DFT results

According to r²SCAN, NaNCO (R3m) (-1.5% biaxial strain in the (0001) plane) has a volume of 13.5 Å3/atom. In experiments on unstrained NaNCO (R3m), the volume is 13.93 Å³/atom (diffraction).
At the SCAN level, rhombohedral AlLaO3 shows a volume of 10.8 Å3/atom. In experiments on it, the volume is 11.05 Å³/atom (diffraction).
At the LDA level, Hg2Y (P6/mmm, #191) shows a volume of 22.2 Å3/atom. Measurements on it find a volume of 23.23 Å³/atom (diffraction).
At the PBEsol level, LiBGeO4 (I-4) (-0.8% biaxial strain in the (001) plane) shows a volume of 10.0 Å3/atom. In experiments on unstrained LiBGeO4 (I-4), the volume is 9.99 Å³/atom (diffraction).
According to r²SCAN, AlC2Zr (R-3m, #166) has a volume of 11.5 Å3/atom.
According to PBEsol, pyrite FeS2 (Pa-3, #205) (under 15 GPa pressure) has a volume of 11.8 Å3/atom. Measurements on FeS2 (Pa-3) at ambient pressure find a volume of 13.25 Å³/atom (295 K, diffraction).
According to SevenNet-0 (machine-learned potential), AlB2N2P (I-4m2) (remark: doubtful: it relaxed to a cell whose proportions differ from the given one's by over 8%) has a volume of 9.1 Å3/atom.
At the LDA level, InAlSb2 (P-4m2) (-2.25% biaxial strain in the (001) plane) shows a volume of 30.6 Å3/atom.
According to WC, A15 Mo3Os (Pm-3n, #223) has a volume of 15.2 Å3/atom. As measured, Mo3Os (Pm-3n) has a volume of 15.34 Å³/atom (diffraction).
At the PET-OMAD-S (machine-learned potential) level, AlInN2 (R3m, #160) (-1.6% (0001) biaxial strain) shows a volume of 12.6 Å3/atom.
At the PET-OMAD-S (machine-learned potential) level, N4VW3 (P-6m2, #187) shows a volume of 9.7 Å3/atom.
At the AM05 level, AlNb2Ti (P4/mmm, #123) shows a volume of 16.6 Å3/atom.
According to r²SCAN, alpha-Ti (-3.6% (0001) biaxial strain) has a volume of 16.5 Å3/atom. Experiment gives unstrained Ti (P63/mmc) a volume of 17.66 Å³/atom (diffraction).
According to r2SCAN+D3(BJ), rutile GeO2 (P42/mnm, #136) has a volume of 9.4 Å3/atom. Measurements on it find a volume of 9.22 Å³/atom (diffraction).
At the r²SCAN level, body-centered cubic Li (-1.6% (001) biaxial strain) shows a volume of 21.0 Å3/atom. When unstrained Li (Im-3m) is measured, the volume is 21.05 Å³/atom (20 K, diffraction).
At the LDA level, α′-Ag3In (Pm-3m) shows a volume of 17.1 Å3/atom. Measurements on it find a volume of 17.79 Å³/atom (diffraction).
According to PET-MAD-S 1.6 (machine-learned potential), CaCd2P2 (P-3m1) has a volume of 22.4 Å3/atom. As measured, CaCd2P2 (P-3m1) has a volume of 22.28 Å³/atom (diffraction).
At the PBEsol level, rock-salt HfN (+2% [001] uniaxial strain) shows a volume of 11.6 Å3/atom. As measured, unstrained HfN (Fm-3m) has a volume of 11.53 Å³/atom (diffraction).
According to LDA, defect chalcopyrite Ga2HgS4 has a volume of 21.4 Å3/atom. Experimentally, it has a volume of 22.21 Å³/atom (diffraction).
According to CHGNet 0.3.0 (machine-learned potential), TiAl2 (I4/mmm) (remark: doubtful: it relaxed to a cell whose proportions differ from the given one's by over 8%) has a volume of 16.1 Å3/atom. Experimentally, TiAl2 (Cmmm) has a volume of 16.09 Å³/atom (diffraction).
At the PET-MAD-S 1.6 (machine-learned potential) level, stishovite (O2Si) (P42/mnm, #136) (+1% [110] uniaxial strain) shows a volume of 7.9 Å3/atom. As measured, unstrained O2Si (P42/mnm) has a volume of 7.77 Å³/atom (diffraction).
According to PET-MAD-S 1.6 (machine-learned potential), AlBaGeH (P3m1, #156) has a volume of 21.5 Å3/atom. In the lab, it shows a volume of 21.32 Å³/atom (300 K, diffraction).
At the PBE level, AsB3N2 (I-4m2, #119) shows a volume of 8.3 Å3/atom.
At the PBEsol+D3(BJ) level, GeO8Sn3 (Immm, #71) shows a volume of 11.7 Å3/atom.